chalcopyrite magnesium silicon nitride [I-42d, no. 122], at p = 10 GPa by DFT-r2SCAN → volumetric change -4.742 %
tetragonal NbRh2Al3 [P4/mmm, no. 123], -2% (001) biaxial strain by r2SCAN+rVV10 → electronic DOS in a window of about ±0.2 eV centered on the Fermi energy 0.364 states/eV per atom, ΔE vs. the undeformed cell 11.31 meV/atom, mean biaxial stress (tension positive) -6.269 GPa
trigonal Ga9NAs8 [P31m, no. 157], +2.4% biaxial strain in (10-10), no Poisson relaxation by DFT-PBEsol (remark: doubtful: differences from other cells or methods may come from unequal k-meshes, smearings or other settings; without LO-TO splitting) → top zone-centre optical mode 434 1/cm
monoclinic ReSeTe [Pm, no. 6] by r2SCAN+D3(BJ) (remark: without LO-TO splitting) → top zone-centre optical mode 263 1/cm
rhombohedral In7P4As3 [R3m, no. 160] by optB88-vdW → calculated Eg 0.00 eV
CuAu-ordered copper aluminum selenide, +1.6% [110] uniaxial strain, lateral dimensions fixed by HSE06+D3 → calculated Eg 2.06 eV [expt.: unstrained CuAlSe2 (phase not stated): band gap = 2.72 eV (78 K, direct, A transition, absorption)]
1T-germanium disulphide [P-3m1, no. 164] by rev-vdW-DF2 → energy relative to the I-42d phase 91.47 meV/atom
Ba2SSe [R-3m] by DFT-HSE06 → calculated smallest direct gap 3.163 eV
monoclinic AuBiO2 [C2/m, no. 12] by DFT-PBEsol → CBM effective mass 0.27 mₑ
orthorhombic La2NiZn [Amm2, no. 38], at p = 4.5 GPa by DFT-PBEsol → frequency of the lowest Γ-point optical mode (negative values denote imaginary frequencies) 60.70 1/cm
trigonal Ga3AlP2Sb2 [P3m1, no. 156] by PET-OMat-S (machine-learned potential) → C44 24.62 GPa, Poisson's ratio (Voigt–Reuss–Hill average) 0.271, calculated Vickers hardness (empirical relation) 4.540 GPa, aggregate compressional wave velocity VP 4.654 km s⁻¹, shear sound speed (polycrystalline) 2.607 km s⁻¹, Debye characteristic temperature from elastic data 293.8 K
HP3-silicon(IV) sulfide by DFT-PBEsol (remark: without LO-TO splitting) → top zone-centre optical mode 540 1/cm [expt.: SiS2 (bulk chain structure of edge-sharing tetrahedra, Ibam): highest zone-centre phonon = 630 cm⁻¹ (Raman)]
trigonal Ca2Ga2S5 [P-3m1, no. 164] by PET-OMAD-S+D3(BJ) (machine-learned potential) → frequency of the lowest Γ-point optical mode (negative values denote imaginary frequencies) 45.45 1/cm
LiHfIrSn [F-43m] by DFT-HSE06 → calculated smallest direct gap 2.925 eV
VCu7 [Fm-3m] by DFT-HSE06 → electronic DOS in a window of about ±0.2 eV centered on the Fermi energy 0.324 states/eV per atom, electron spin polarization in an energy window around EF -8.26 %, G_Hill 44.82 GPa, VRH-averaged elastic modulus E 119.5 GPa, C11 147.4 GPa, C12 104.6 GPa
B2 rhodium aluminide, +2% biaxial strain in (111), no Poisson relaxation by DFT-HSE06 (remark: without LO-TO splitting) → top zone-centre optical mode 277 1/cm
tetragonal GeO (germanous oxide) [I4/m, no. 87] by r2SCAN+rVV10 → lattice parameter a 9.623 Å, length of lattice vector c 2.934 Å, crystallographic density Dx 4.334 g/cm^3, mean nearest-neighbour (NN) spacing 1.931 Å
hexagonal CdAgZn [P-6m2, no. 187] by PET-MAD-S 1.6 (machine-learned potential) → formation enthalpy -0.01 eV/atom
rock-salt CaO [Fm-3m], at 4 GPa by DFT (LDA) → cell volume per atom 12.7 Å³ per atom [expt.: CaO (Fm-3m) at ambient pressure: volume = 13.95 Å³/atom (298 K, diffraction)]
monoclinic HgZn2Te3 [C2, no. 5] by Stillinger-Weber (force field) (remark: doubtful) → K0 69 GPa
rhombohedral SrAu2Al [R-3m, no. 166] by DFT-r2SCAN → electronic DOS in a window of about ±0.2 eV centered on the Fermi energy 0.410 states/eV per atom, average Fermi velocity 8.114 10⁵ m/s, intraband plasma frequency ωp (isotropic average) 6.083 eV, unscreened plasma energy in the basal plane 7.239 eV, ρ × λ (directional average) 13.16 10⁻¹⁶ Ω m², ρ0λ within the basal plane 9.496 10⁻¹⁶ Ω m²
orthorhombic BaAg2Sb4 [Fddd, no. 70] by DFT-PBEsol → electronic DOS in a window of about ±0.4 eV centered on the Fermi energy 0.256 states/eV per atom
cubic Pd3In [Pm-3m, no. 221] by M06-SX → electronic DOS in a window of about ±0.2 eV centered on the Fermi energy 0.318 states/eV per atom, average Fermi velocity 8.456 10⁵ m/s
rhombohedral In5Al3P4Sb4 [R3m, no. 160], fixed In5Al3As4Sb4 cell by DFT-r2SCAN → mean nearest-neighbour (NN) spacing 2.598 Å, mean bond length between the P site and its 4 nearest neighbours 2.605 Å